When t-ZrO2 is calculated with r2SCAN, the volume per atom is 11.3 A^3/atom. When ZrO2 (P42/nmc) is measured, the volume is 11.13 Å³/atom (diffraction).
When orthorhombic Cu2 S4 Sn1 Tl2 (Ibam) is calculated with HSE06, the computed band gap is 1.28 eV. In the lab, it shows a band gap of 1.4 eV (powder).